Task: estimate the DFT-r2SCAN result for PdTe2 (P-3m1).
Answer: bulk modulus 53 GPa
Experiment gives it a bulk modulus of 62.9 GPa (trigonal layered CdI2-type, powder, 300 K, high-pressure XRD).

Task: estimate the DFT-r2SCAN result for Bi2 O7 Y2 (P2₁, no. 4).
Answer: bulk modulus 108 GPa

Task: estimate the DFT-r2SCAN result for B2 Co5 Ga1 Sc2 (P4/mbm, no. 127).
Answer: bulk modulus 186 GPa

Q: What does DFT-r2SCAN give for B4 Co5 Mg2 (Fmmm, no. 69)?
A: The bulk modulus is 183 GPa.

Q: What does DFT-r2SCAN give for Zr5C3N2 (R-3m)?
A: The bulk modulus is 243 GPa.

Q: What does r2SCAN+rVV10 give for ordered Sb₂Te₂.₅Se₀.₅ (P2/m, no. 10)?
A: The bulk modulus is 31 GPa.

Task: estimate the DFT-r2SCAN result for CrNi6In (P4/mmm).
Answer: bulk modulus 183 GPa

Q: What does r2SCAN+U give for Ca16 Cr15 O48 S1 (P1̄, no. 2)?
A: The bulk modulus is 188 GPa.

Task: estimate the DFT-r2SCAN result for B3 In1 O6 (P6₃mc, no. 186).
Answer: bulk modulus 141 GPa

Q: What does r2SCAN+rVV10 give for Ge1 Li2 S3 Te1 Zn1 (P1, no. 1)?
A: The bulk modulus is 42 GPa.

Q: What does DFT-r2SCAN give for Al1 La1 Sr1 (P6₃/mmc, no. 194)?
A: The bulk modulus is 34 GPa.

Task: estimate the DFT-r2SCAN result for PbCu7Sb8F48 (Fm-3m).
Answer: bulk modulus 56 GPa

Q: What does DFT-r2SCAN give for B4 Ga3 Pt9 (P6̄2c, no. 190)?
A: The bulk modulus is 208 GPa.

Task: estimate the r2SCAN+rVV10 result for Co1 Y1 Zn11 (C2/m, no. 12).
Answer: bulk modulus 103 GPa

Q: What does DFT-r2SCAN give for Fe4CoGa2 (R-3m)?
A: The bulk modulus is 149 GPa.

Q: What does r2SCAN+rVV10 give for Cd3Zn2TeS4 (Imm2)?
A: The bulk modulus is 61 GPa.

Task: estimate the r2SCAN+U+rVV10 result for TlFeMo2O8 (Pnma).
Answer: bulk modulus 26 GPa

Task: estimate the DFT-r2SCAN result for Er3 S4 (Cmmm, no. 65).
Answer: bulk modulus 74 GPa

Task: estimate the DFT-r2SCAN result for N11 Si6 Sm3 (P4bm, no. 100).
Answer: bulk modulus 159 GPa

Task: estimate the DFT-PBEsol result for As1 Ir2 O6 (C2/m, no. 12).
Answer: bulk modulus 136 GPa

Task: estimate the r2SCAN+rVV10 result for O13 S5 Sc2 (P1̄, no. 2).
Answer: bulk modulus 35 GPa

Q: What does DFT-PBEsol give for A15 Cr₃Ge?
A: The bulk modulus is 253 GPa.

Task: estimate the DFT-r2SCAN result for B2 Ir5 Mg2 Ni1 (P4/mbm, no. 127).
Answer: bulk modulus 243 GPa

Task: estimate the DFT-r2SCAN result for Ni2 Zn9 Zr3 (Immm, no. 71).
Answer: bulk modulus 122 GPa